{"compound": "C5H5N3S3", "space_group": "C2/c", "method": "HSE06+D3", "average volume per atom [Å³/atom]": 12.2, "expt.": "volume 12.66 Å³/atom (294 K, diffraction)"}
{"compound": "MgTiNi2", "space_group": "Fm-3m", "method": "r2SCAN meta-GGA", "average volume per atom [Å³/atom]": 13.3}
{"compound": "SnSi5", "space_group": "P-1", "method": "r2SCAN meta-GGA", "average volume per atom [Å³/atom]": 22.2}
{"compound": "PtSnO4", "space_group": "P2/m", "method": "r2SCAN meta-GGA", "average volume per atom [Å³/atom]": 11.5}
{"compound": "CuBi", "space_group": "P21/c", "method": "DFT-LDA", "average volume per atom [Å³/atom]": 22.2}
{"compound": "Al2SnSi2", "space_group": "P63/mmc", "method": "r2SCAN meta-GGA", "average volume per atom [Å³/atom]": 23.7}
{"compound": "TiNb3VTe4", "space_group": "Cm", "method": "r2SCAN meta-GGA", "average volume per atom [Å³/atom]": 22.1}
{"compound": "Sr7Ta4V2O21", "space_group": "P1", "method": "r2SCAN meta-GGA", "average volume per atom [Å³/atom]": 12.8}
{"compound": "CaZnSnN2", "space_group": "P21/m", "method": "r2SCAN meta-GGA", "average volume per atom [Å³/atom]": 14.8}
{"compound": "LaV3O6", "space_group": "P42", "method": "r²SCAN+U", "average volume per atom [Å³/atom]": 11.1}
{"compound": "Ca2RuO5", "space_group": "P212121", "method": "r2SCAN meta-GGA", "average volume per atom [Å³/atom]": 12.4}
{"compound": "YVCo3", "space_group": "Fm-3m", "method": "r2SCAN meta-GGA", "average volume per atom [Å³/atom]": 14.6}
{"compound": "In2WO6", "space_group": "P321", "method": "r²SCAN+rVV10", "average volume per atom [Å³/atom]": 12.2}
{"compound": "Ti6MnGe", "space_group": "Pmmn", "method": "r2SCAN meta-GGA", "average volume per atom [Å³/atom]": 15.8}
{"compound": "CoMoF7", "space_group": "P1", "method": "r²SCAN+U+rVV10", "average volume per atom [Å³/atom]": 12.8}
{"compound": "Co2Au2Se5", "space_group": "P21/m", "method": "r²SCAN+rVV10", "average volume per atom [Å³/atom]": 20.1}
{"compound": "Rb2NaMoO3F3", "space_group": "R3m", "system": "without spin polarization", "method": "HSE06 hybrid DFT", "average volume per atom [Å³/atom]": 15.9}
{"compound": "BaN2 (barium pernitride)", "space_group": "I4/mmm", "method": "r2SCAN meta-GGA", "average volume per atom [Å³/atom]": 18.7, "expt.": "BaN2 (C2/c): volume 18.39 Å³/atom (295 K, diffraction)"}
{"compound": "SnGeO", "space_group": "Ama2", "method": "r²SCAN+rVV10", "average volume per atom [Å³/atom]": 18.9}
{"compound": "La2ScAlO6", "space_group": "P21/c", "method": "r2SCAN meta-GGA", "average volume per atom [Å³/atom]": 12.1}
{"compound": "BaLa2Re4O12", "space_group": "Amm2", "method": "HSE06 hybrid DFT", "average volume per atom [Å³/atom]": 13.1}
{"compound": "NiPdAs", "space_group": "P4/nmm", "method": "r2SCAN meta-GGA", "average volume per atom [Å³/atom]": 14.1}
{"compound": "Mg2MnRuN4", "space_group": "C2221", "method": "r2SCAN meta-GGA", "average volume per atom [Å³/atom]": 9.4}
{"compound": "SrMo2O4", "space_group": "I41/amd", "method": "r²SCAN+U", "average volume per atom [Å³/atom]": 14.5}